Sc5AlN6 [C2/m], (100) surface, 13.4 Å film by DFT-PBE (remark: doubtful: the gap is so narrow that the bands may be crossed or inverted) → calculated smallest valence-to-conduction band gap at the same k-point 0.124 eV
vacancy-ordered double perovskite rubidium hexachloropalladate(IV), (111) surface, slab thickness = 22.7 Å by vdW-DF → calculated smallest valence-to-conduction band gap at the same k-point 1.218 eV
monoclinic Ga₃Se₂S [#8] by PBE+D3(BJ) → calculated smallest valence-to-conduction band gap at the same k-point 1.004 eV
alpha-GeSe [Pnma], sheet, 2 layers by HSE06@PBE → calculated smallest valence-to-conduction band gap at the same k-point 1.559 eV; vs expt.: GeSe (Pnma): smallest direct gap = 1.52 eV (nanostructure, 4 layers, diffuse reflectance)
Sb2Se2Te [R-3m] by PBE+D3(BJ) (remark: doubtful: the gap is so narrow that the bands may be crossed or inverted) → calculated smallest valence-to-conduction band gap at the same k-point 0.135 eV
chalcopyrite cadmium tin diarsenide, (110) surface, slab thickness = 4.3 Å by DFT-HSE06 → calculated smallest valence-to-conduction band gap at the same k-point 1.775 eV; vs expt.: bulk CdSnAs2 (chalcopyrite, I-42d): band gap = 0.26 eV (298 K)
trigonal Rb₂PdC₂ [#164] by HSE06@PBE → calculated smallest valence-to-conduction band gap at the same k-point 2.546 eV; vs expt.: smallest direct gap = 2.77 eV (powder, diffuse reflectance)
3C-carborundum, (110) surface, H-capped slab of thickness 4.6 Å by HSE06@PBE → calculated smallest valence-to-conduction band gap at the same k-point 3.866 eV; vs expt.: bulk SiC (cubic, F-43m): smallest direct gap = 6.0 eV (300 K)
rhombohedral ordered Si₀.₅Ge₀.₂₅Sn₀.₂₅ [#160], (112̄0) surface, H-capped slab of thickness 6.1 Å by DFT-HSE06 → calculated smallest valence-to-conduction band gap at the same k-point 2.135 eV
tetragonal ordered LaGa₀.₅Al₀.₅O₃ [#87], (100) surface, slab thickness = 10.8 Å by HSE06@PBE → calculated smallest valence-to-conduction band gap at the same k-point 5.040 eV
pyrite-type CdS2 [Pa-3], (001) surface, 15.7 Å film by SCAN → calculated smallest valence-to-conduction band gap at the same k-point 1.896 eV
Mo3S4SeTe [Cm], sheet, 1 layer by HSEsol → calculated smallest valence-to-conduction band gap at the same k-point 2.052 eV